First-principles data

Within MACE-MPA-0+D3(BJ) (machine-learned potential), aluminum niobate (Cmmm) is found to have a V/N of 10.5 Å3/atom.

Within DFT-PBEsol, Cr2InB2 (Cmmm) is found to have a V/N of 10.6 Å3/atom.

LaIr2B2 (Fddd) was studied in DFT-r2SCAN, where its V/N equals 15.3 Å3/atom.

NaLuTe2 (R-3m) was studied in DFT (LDA), where its V/N equals 28.3 Å3/atom.

NbRhSb (F-43m) was studied in DFT-r2SCAN, where its V/N equals 19.8 Å3/atom.

ScAlN2 (R3m) (under an applied pressure of 4 GPa) was studied in PET-OMat-S (machine-learned potential), where its V/N equals 12.3 Å3/atom.

BaBi2Al2O7 (R32) (biaxial ε∥ = -1.5%, (0001) plane) was studied in MACE-MPA-0 (machine-learned potential), where its V/N equals 18.3 Å3/atom.

Within PET-OMat-S (machine-learned potential), CuAu-I-type MnPd (biaxial ε∥ = +1%, (001) plane) (remark: doubtful: it relaxed to a cell whose proportions differ from the given one's by over 8%) is found to have a V/N of 15.2 Å3/atom. As measured, unstrained MnPd (P4/mmm) has a volume of 14.84 Å³/atom (diffraction).

Within PET-OMAD-S (machine-learned potential), AuIn (I41/amd) is found to have a V/N of 19.7 Å3/atom.

Within DFT-PBEsol, TaCo2Ni (P4/mmm) is found to have a V/N of 11.7 Å3/atom.

Within DFT-HSE06, NaZnAs (P-6m2) is found to have a V/N of 23.0 Å3/atom.

RuPt2Al4 (R-3m) (-1% uniaxial strain along [0001]) was studied in DFT-HSE06, where its V/N equals 14.9 Å3/atom.

CaSiPAs (I212121) was studied in DFT-r2SCAN, where its V/N equals 22.9 Å3/atom.

Pb6CdSe7 (I4/mmm) was studied in optB88-vdW, where its V/N equals 30.1 Å3/atom.

Cu2SnS3 (Cc) (+0.5% uniaxial strain along [001]) was studied in DFT-PBEsol, where its V/N equals 19.6 Å3/atom. When unstrained Cu2SnS3 (Cc) is measured, the volume is 20.11 Å³/atom (diffraction).

Within PET-MAD-S 1.6 (machine-learned potential), MgCdO2 (R-3m) is found to have a V/N of 11.2 Å3/atom.

Within PET-OMat-S (machine-learned potential), ZnCd4S2Se3 (Imm2) is found to have a V/N of 27.0 Å3/atom.

Within rigid-ion Morse (force field), Li2O (Pnma) (+2.4% biaxial strain in the (001) plane) is found to have a V/N of 8.0 Å3/atom. Measurements on unstrained Li2O (Fm-3m) find a volume of 8.22 Å³/atom (diffraction).

CaMgSbCl (R-3m) was studied in HSE06+D3, where its V/N equals 26.9 Å3/atom.

Within SevenNet-l3i5 (machine-learned potential), Gd2Ni2Sn (Immm) is found to have a V/N of 20.4 Å3/atom.

Within DFT-PBEsol, K2CoO2F (P-3m1) is found to have a V/N of 12.4 Å3/atom.

Within PET-OMat-S (machine-learned potential), In4AlGaN6 (Pm) (+1% uniaxial strain parallel to [100]) is found to have a V/N of 14.4 Å3/atom.

Ga2AlB3N2As4 (Cm) was studied in DFT-PBEsol, where its V/N equals 14.5 Å3/atom.

Within rev-vdW-DF2, TiNbWCu (Pmmm) is found to have a V/N of 15.6 Å3/atom.